Computed values

With r²SCAN+D3(BJ)-ATM, we obtain for Li₅PS in P4/mmm, no. 123 (under uniaxial strain of +0.8% in the [001] direction) a mean atomic volume of 13.8 Å3/atom. With DFT-PBEsol, we obtain for InAlN2 in R-3m a mean atomic volume of 10.4 Å3/atom. Calculations on Mg₂Nb₂S₇ in C2/m, no. 12 with DFT-r2SCAN yield a mean atomic volume of 24.8 Å3/atom. With DFT-r2SCAN, we obtain for ordered Sc₀.₅In₀.₂₅Ga₀.₂₅N in R3m, no. 160 a mean atomic volume of 11.3 Å3/atom. Calculations on La₂Co₄Ge₃As in Amm2, no. 38 with MACE-MPA-0 (machine-learned potential) yield a mean atomic volume of 17.1 Å3/atom. Calculations on Pb3Ge4S3Se4 in R3m with DFT (LDA) yield a mean atomic volume of 22.7 Å3/atom. Calculations on In₅NP₂As₂ in R3m, no. 160 with GFN1-xTB (tight binding) yield a mean atomic volume of 24.9 Å3/atom. Calculations on Ru₂Si in Fm-3m, no. 225 with DFT-PBEsol yield a mean atomic volume of 14.4 Å3/atom. Calculations on In3AsS2 in Immm with SevenNet-0 (machine-learned potential) yield a mean atomic volume of 23.5 Å3/atom. With r²SCAN+D3(BJ)-ATM, we obtain for Ti3SnO8 in C222 a mean atomic volume of 12.0 Å3/atom. Calculations on In₂SnS in I-42d, no. 122 (under uniaxial strain of +0.75% in the [110] direction) with DFT-HSE06 yield a mean atomic volume of 31.1 Å3/atom. With LAK, we obtain for ordered Hf₀.₅Zr₀.₅GeAs in P4mm, no. 99 a mean atomic volume of 19.3 Å3/atom. Calculations on MgYNi₄ in F-43m, no. 216 with mBEEF yield a mean atomic volume of 13.9 Å3/atom. Calculations on AlCl₂I in C2/m, no. 12 with rVV10 yield a mean atomic volume of 33.0 Å3/atom. With DFT-r2SCAN, we obtain for LuMo₅ in P4/mmm, no. 123 a mean atomic volume of 17.0 Å3/atom. With DFT-PBEsol, we obtain for monoclinic barium carbonate in P2₁/m, no. 11 (P = 12 GPa) a mean atomic volume of 11.4 Å3/atom. As measured, BaCO3 (Pnma) at ambient pressure has a volume of 15.23 Å³/atom (diffraction). Calculations on PbS₂ (lead(IV) sulfide) in I4/mcm, no. 140 with DFT-HSE06 yield a mean atomic volume of 23.7 Å3/atom. Calculations on Zn₃PI₃ in Pm, no. 6 (under uniaxial strain of -2.4% in the [100] direction) with DFT-PBEsol yield a mean atomic volume of 28.5 Å3/atom. Calculations on RuPt in P4/mmm with BEEF-vdW yield a mean atomic volume of 14.8 Å3/atom. Calculations on MgIrCu₂ in P4/mmm, no. 123 with DFT-PBEsol yield a mean atomic volume of 13.2 Å3/atom. Calculations on CsBaGaCl₆ in P312, no. 149 with MS-B86bl yield a mean atomic volume of 40.4 Å3/atom. With DFT-PBEsol, we obtain for TiNbNi₂Zn₂ in P-3m1, no. 164 a mean atomic volume of 13.1 Å3/atom. Calculations on InSnP in F-43m, no. 216 with DFT-HSE06 yield a mean atomic volume of 27.3 Å3/atom. With Tersoff (force field), we obtain for Ge₅Si in P3m1, no. 156 a mean atomic volume of 22.2 Å3/atom. With DFT-r2SCAN, we obtain for RbNa₂SbSeS₃ in Cm, no. 8 a mean atomic volume of 29.0 Å3/atom. Calculations on Sc₄As₃S in Cmmm, no. 65 (-2% (001) biaxial strain) with HISS yield a mean atomic volume of 19.1 Å3/atom. Calculations on Ba₂Cu₂SSe₂ in C2/m, no. 12 with DFT-r2SCAN yield a mean atomic volume of 24.5 Å3/atom. Calculations on Hf₂TiSe₆ in C2/m, no. 12 with rVV10 yield a mean atomic volume of 24.7 Å3/atom. Calculations on ordered Sr₀.₇₅Ba₀.₂₅S in Pm-3m, no. 221 with rev-vdW-DF2 yield a mean atomic volume of 29.2 Å3/atom. Calculations on NaAlI₄ (sodium tetraiodoaluminate) in I-4, no. 82 with DFT-PBEsol yield a mean atomic volume of 45.3 Å3/atom. Experiment gives NaAlI4 (Pnma) a volume of 41.29 Å³/atom (diffraction). Calculations on K₂RbBiF₆ in R3, no. 146 (+1% (11-20) biaxial strain) with DFT-PBEsol yield a mean atomic volume of 21.0 Å3/atom. Calculations on NaNSe₃ in R-3c, no. 167 with DFT-PBEsol yield a mean atomic volume of 25.8 Å3/atom.